DFT results

Crystal	Space group	Case	Method	Remark	Result	experiment
InGa3BBi5	R3m	-	PET-MAD-S 1.6 (machine-learned potential)	-	lowest optical phonon at the zone centre (negative if imaginary) 25.22 cm⁻¹	-
Ti4IrNiAl6	Imm2	-	HSE06 hybrid DFT	-	density of states within about 0.4 eV of the Fermi level 0.477 states/eV per atom	-
Ba$_4$SrCaN$_2$Bi$_2$	No. 65	-	AM05	-	formation energy -0.97 eV/atom	-
C$_3$H$_2$F$_6$O$_4$S$_2$	No. 4	under 1 GPa pressure	r2SCAN+D3(BJ)	-	volume 11.4 Å³/atom	C3H2F6O4S2 (P21) at ambient pressure: volume = 13.13 Å³/atom (294 K, diffraction)
CsSbTe2	R3m	-	vdW-DF2	-	lowest optical phonon at the zone centre (negative if imaginary) 41.06 cm⁻¹	-
TiBiO$_3$	No. 221	-	r2SCAN meta-GGA	-	formation energy -2.16 eV/atom	-
W$_2$MnPd$_9$	No. 123	-	r2SCAN+rVV10	-	density of states within about 0.4 eV of the Fermi level 0.649 states/eV per atom; spin polarisation near the Fermi level 47.43 %; largest spin moment on one atom 4.379 μB	-
B$_4$SbAs$_3$	No. 215	-	MACE-MPA-0 (machine-learned potential)	-	volume 14.9 Å³/atom	-
LiCu8	I4/mmm	-	DFT (PBEsol)	-	elastic constant C33 178.4 GPa; elastic constant C44 79.93 GPa; Poisson's ratio (Hill average) 0.331; longitudinal speed of sound in a polycrystal 5.009 km/s; transverse speed of sound in a polycrystal 2.517 km/s; elastic Debye temperature 374.1 K	-
CmCl$_3$	No. 176	sheared by +3.6% between the [11$\bar{2}$0] and [1$\bar{1}$00] axes	DFT (PBEsol)	without LO-TO splitting	highest zone-center phonon frequency 261 cm-1	-
C$_6$H$_{10}$S$_6$	No. 5	under 6 GPa pressure	r2SCAN+D3(BJ)	-	density 2.015 g/cm³; mean distance to the nearest neighbour 1.288 Å; mean distance from the S site to its first shell of neighbours 1.639 Å	-
BaPdRuGe$_2$	No. 119	-	MACE-MPA-0 (machine-learned potential)	-	shear modulus (Hill average) 30.30 GPa; Young's modulus (Hill average) 78.72 GPa; elastic constant C11 112.1 GPa; elastic constant C12 53.39 GPa; elastic constant C13 52.78 GPa; elastic constant C33 68.06 GPa	-
MnCu$_5$Sb	No. 123	-	DFT-LDA	-	formation energy 0.21 eV/atom	-
InSbTe$_3$	No. 8	-	HSE06+D3(BJ)	doubtful: it includes the strain energy of another functional's geometry	energy relative to the Cmc21 order 7.774 meV/atom	-
HfV$_6$Mn$_2$	No. 12	-	DFT (PBEsol)	-	elastic Debye temperature 360.5 K	-
Be3HgS4	P-43m	-	HSE06 hybrid DFT	-	formation energy -0.85 eV/atom	-
Pd$_2$CuAl$_4$	No. 166	-	SevenNet-0 (machine-learned potential)	-	bulk modulus 129 GPa	-
PdO$_2$F$_5$	No. 1	uniaxial strain ∥ [001]: -1.2%	r2SCAN+D3(BJ)	-	density of states within about 0.2 eV of the Fermi level 0.660 states/eV per atom; energy relative to the unstrained cell 0.193 meV/atom; uniaxial stress, positive in tension -0.397 GPa	-
monoclinic Mg1 S1 Se1 Te2 Zn3	Cm, monoclinic	-	HSE06 hybrid DFT	-	volume 25.9 Å³/atom	-
C$_8$H$_6$F$_3$NO	No. 2	under 4.5 GPa pressure	PET-OMat-S+D3(BJ) (machine-learned potential)	-	lowest optical phonon at the zone centre (negative if imaginary) 64.78 cm⁻¹	-
Sr2RuFeO6	C2/m	+1% uniaxial strain along [100], other dimensions held	DFT (PBEsol)	-	calculated band gap 0.00 eV	-
Na3BiAs6Se12	P-3	-	DFT (PBEsol)	-	volume 25.7 Å³/atom	-
Zn$_2$MoO$_4$	No. 15	-	WC	doubtful: the cell may not be fully relaxed	calculated band gap 0.63 eV	-
HfCo$_7$	No. 187	-	HSE06 hybrid DFT	doubtful: it relaxed to a cell whose proportions differ from the given one's by over 8%	density of states within about 0.2 eV of the Fermi level 0.321 states/eV per atom; spin polarisation near the Fermi level -8.51 %; largest spin moment on one atom 2.119 μB	-